When orthorhombic Zn3K2SiAs4 (C222) is calculated with r²SCAN, the electron density-of-states effective mass is 0.38 mₑ, the effective conduction band density of states (300 K) is 5.9e+18 per cm³, the energy separation to the next conduction band is 1.08 eV, the hole mass is 0.63 mₑ, the valence band DOS mass is 5.0 mₑ and the hole effective density of states (Nv) at 300 K is 2.8e+20 per cm³.

We ran r²SCAN+rVV10 shifted to the HSE06 gap on triclinic C13H17ClN4O (P-1) and found that its long-wavelength refractive index is 1.73, its high-frequency dielectric constant is 3.00, its refractive index at 589 nm is 1.78, its long-wavelength birefringence is 0.384, its optical birefringence at 589 nm is 0.461 and its reciprocal dispersive power is 17.

When monoclinic YLaLi2Te4 (P2/m) is calculated with r²SCAN+rVV10, the E_f is -1.55 eV/atom.

We ran r²SCAN+rVV10 on orthorhombic Ge4Te9 (Pca2_1) and found that its b-axis hole mass m_h,b is 0.56 mₑ, its hole effective mass along [100] is 1.9 mₑ and its m_h* (∥ c) is 2.5 mₑ.

When Li2Pd (P6/mmm) is calculated with r²SCAN, the volume is 13.8 Å³ per atom. Experimentally, Li2Pd (P6/mmm) has a volume of 14.02 Å³/atom (diffraction).

When Fe2NiAuN (P4/mmm) is calculated with r²SCAN, the free-carrier plasma energy without interband screening is 2.33 eV, the ħω of the lowest plasmon is 10.48 eV, the percentage of solar radiation absorbed by an opaque slab is 48 %, the visible light transmission (VLT) through a 10 nm film is 24 % and the mean interband ε″ (800–2500 nm) is 32.

When orthorhombic CuRh2Ca2Si3 (Amm2) is calculated with r²SCAN, the mean interband ε″ (800–2500 nm) is 30.

When Cu3TiTe3Se (R3m) is calculated with r²SCAN+rVV10, the real permittivity ε′ at 633 nm is 14 and the Im(ε) at 633 nm is 4.8.